{"formula": "Ga₂Al₄N₃As₃", "sg": "Pmm2, No. 25", "xc": "optB88-vdW", "theoretical band gap [eV]": 0.00}
{"formula": "KTlInNbTe4", "sg": "I222", "xc": "LAK", "remark": "doubtful: it includes the strain energy of another functional's geometry", "formation energy [eV/atom]": -0.58}
{"formula": "Mg3Cd2HgS6", "sg": "C2/m", "xc": "r2SCAN", "hole mass (harmonic mean over directions) [m_e]": 1.117}
{"formula": "Sc₄InN₂S", "sg": "P6̄m2, No. 187", "case": "on the lattice of Sc4InC2S", "xc": "r2SCAN", "remark": "doubtful", "phonon-limited resistivity at 300 K [μΩ cm]": 39.3}
{"formula": "Sr₄SSe₃", "sg": "P4/mmm, No. 123", "xc": "DD-RSH-CAM", "theoretical smallest direct gap [eV]": 3.836}
{"formula": "Zr₃Pt₂RhZn₃", "sg": "P6̄2m, No. 189", "xc": "r2SCAN", "volume [Å³/atom]": 17.1}
{"formula": "zinc-blende InP", "case": "+1% biaxial strain in the (110) plane", "experiment": "unstrained InP (zinc blende, F-43m): highest zone-centre phonon 302 cm⁻¹ (confocal micro-Raman)", "xc": "LDA+SOC", "remark": "without LO-TO splitting", "highest zone-center phonon frequency [cm-1]": 300}
{"formula": "MgNb₂Ru₃", "sg": "P4/mmm, No. 123", "xc": "r2SCAN+rVV10", "formation energy [eV/atom]": -0.35}
{"formula": "Rb3In2I5", "sg": "C2/m", "xc": "r2SCAN", "formation energy [eV/atom]": -1.35}
{"formula": "BaMgTe2", "sg": "R3m", "xc": "rev-vdW-DF2", "hole mass (harmonic mean over directions) [m_e]": 0.273}
{"formula": "zinc-blende CdSe", "case": "+2% uniaxial strain along [110]", "experiment": "unstrained CdSe (sphalerite, F-43m): band gap 1.7 eV (300 K, direct)", "xc": "mBEEF", "theoretical band gap [eV]": 1.16}
{"formula": "hexagonal LiO", "case": "+3% shear strain between [0001] and [11-20]", "xc": "HSE06+BSE", "binding energy of the lowest direct exciton [eV]": 2.555, "energy of the lowest bright exciton [eV]": 3.630}
{"formula": "Cs₃LuBrCl₅", "sg": "P1, No. 1", "xc": "r2SCAN", "mean electron effective mass [m_e]": 0.45}
{"formula": "ScBS₃", "sg": "R3̄c, No. 167", "xc": "PBEsol", "static dielectric constant": 18.3}
{"formula": "MgZnGeS4", "sg": "I-4", "case": "-1.2% uniaxial strain along [110]", "xc": "PBEsol", "theoretical band gap [eV]": 2.30}
{"formula": "SrLaPS", "sg": "R3m, No. 160", "xc": "PBEsol", "hole mass (harmonic mean over directions) [m_e]": 0.612}